First-principles data

crystal  space group  case  method  remark  result  measured
monoclinic WMoS4  Pm, #6  2D sheet, layer count 2  PBE  doubtful  electron affinity 4.14 eV  -
tetragonal Y2Pd2Pb  P4/mbm, #127  -  PBEsol  -  volume per atom 21.8 Å^3/atom  volume 21.95 Å³/atom (diffraction)
monoclinic RbTlBi2O4  C2, #5  -  LDA  doubtful: it relaxed to a cell whose proportions differ from the given one's by over 8%  volume per atom 19.6 Å^3/atom  -
TiSi  Cmmm  neutral Si-on-Ti antisite, 32-atom cell  PBE  -  average outward displacement of the defect's nearest neighbors -0.019 Å; largest displacement magnitude among host-lattice atoms 0.218 Å  -
orthorhombic PdNiSi2  Pmn2_1, #31  -  SevenNet-0 (machine-learned potential)  doubtful: it relaxed to a cell whose proportions differ from the given one's by over 8%  lowest optical phonon frequency at Γ (imaginary shown as negative) 82.95 cm⁻¹  -
tetragonal Pt5CdAs  P4/mmm, #123  -  PBE  doubtful  density of states within about 0.4 eV of the Fermi energy 0.433 states/eV per atom  -
MgAg2Al  Fm-3m  (110) surface, 4.6 Å film  PBE  -  E_vac − E_F 4.08 eV  -
half-Heusler IrMnSb  F-43m  neutral Ir-on-Mn antisite, 24-atom cell, from the pure elements  PBEsol  -  ΔE_f 0.95 eV  -
trigonal tin monocarbide  P3m1, #156  -  HSEsol  -  calculated maximum bandgap in the neighbourhood of the Fermi energy 1.739 eV; calculated E_LUMO − E_HOMO 1.739 eV  -
tetragonal CdMgTe2  P-4m2, #115  -  r2SCAN  -  CBM effective mass 0.16 m0  -
monoclinic GaAl4P5  Cm, #8  neutral vacant P site (Va_P) (site 2 of 5), 30-atom host supercell  LDA  doubtful: the moment doesn't fit the electron count, so bands are partly filled on this k-mesh  total magnetic moment per cell 0.603 μB; maximum local spin moment 0.073 μB  -
tetragonal PtCdPb  P4/nmm, #129  -  SevenNet-l3i5 (machine-learned potential)  -  lowest optical phonon frequency at Γ (imaginary shown as negative) 54.51 cm⁻¹  -